DFT results

rhombohedral InScSe2 (R-3m) | DFT-PBEsol | Voigt–Reuss–Hill shear modulus: 28.17 GPa | VRH-averaged elastic modulus E: 70.40 GPa | elastic stiffness constant C11: 84.40 GPa | elastic stiffness constant C12: 23.06 GPa | elastic stiffness constant C13: 29.61 GPa | elastic stiffness constant C33: 88.61 GPa
tetragonal Ru2TaZr (P4/mmm) | DFT-HSE06 | density of electronic states g(E) within roughly 0.2 eV on either side of the Fermi level: 0.578 states/eV per atom | mean magnitude of the group velocity on the Fermi surface: 4.604 10⁵ m/s | Voigt–Reuss–Hill shear modulus: 92.93 GPa | VRH-averaged elastic modulus E: 245.1 GPa | elastic stiffness constant C11: 437.3 GPa | elastic stiffness constant C12: 109.8 GPa
monoclinic Si5C2Ge3 (Cm) | PET-OMat-S (machine-learned potential) (remark: without LO-TO splitting) | highest phonon wavenumber at q = 0 (without LO–TO splitting): 727 cm-1
monoclinic GaIn2Cd3As3S3 (Cm) | MACE-MPA-0 (machine-learned potential) (remark: without LO-TO splitting) | highest phonon wavenumber at q = 0 (without LO–TO splitting): 266 cm-1
cubic SnTa (P213) | DFT-r2SCAN | density of electronic states g(E) within roughly 0.2 eV on either side of the Fermi level: 0.334 states/eV per atom
hexagonal MoTa5N6 (P-62m) | BEEF-vdW | formation enthalpy: -0.93 eV/atom
tetragonal Ga3B2Bi5 (I-4m2) | PET-OMAD-S (machine-learned potential) | bulk modulus: 52 GPa
trigonal AlGa2BN4 (P3m1) | DFT-r2SCAN | crystallographic density Dx: 4.932 g/cm^3 | mean distance to the closest neighbouring atom: 1.782 Å | lattice constant a: 3.035 Å | cell length c: 9.848 Å | mean first-shell distance at the N site: 1.855 Å
hexagonal CdCaAsH (P63mc) | r²SCAN+D3(BJ) | volume per atom: 19.8 Å3/atom
tetragonal ZnAuY4 (P4/mmm) | DFT-PBEsol (remark: without LO-TO splitting) | highest phonon wavenumber at q = 0 (without LO–TO splitting): 145 cm-1
monoclinic AgKH2 (C2/m) | DFT-PBEsol | crystallographic density Dx: 3.295 g/cm^3 | mean distance to the closest neighbouring atom: 2.113 Å | lattice constant a: 11.32 Å | cell length b: 5.214 Å | cell length c: 5.726 Å | interaxial angle β in the conventional cell: 117.3 degrees
rhombohedral potassium niobium oxide (R-3) | r²SCAN+D3(BJ)-ATM | volume per atom: 15.0 Å3/atom; vs experiment: KNbO3 (P4mm): volume 12.98 Å³/atom (diffraction)
tetragonal Ru5NiCo2 (I4/mmm) | DFT-r2SCAN (remark: without LO-TO splitting) | highest phonon wavenumber at q = 0 (without LO–TO splitting): 240 cm-1
PNO (I212121), -1% biaxial strain in the (010) plane | DFT-r2SCAN | distance from oxygen to the furthest atom in its first coordination sphere: 1.588 Å | strain perpendicular to the (010) plane: 0.046 %
rhombohedral tantalum hemicarbide (R-3m) | HSEsol | calculated band gap: 0.00 eV; vs experiment: Ta2C (hexagonal): band gap 0 eV (metallic, no gap)
Al4As3Sb (Pmm2) | DFT-r2SCAN | conduction-band effective mass: 0.25 mₑ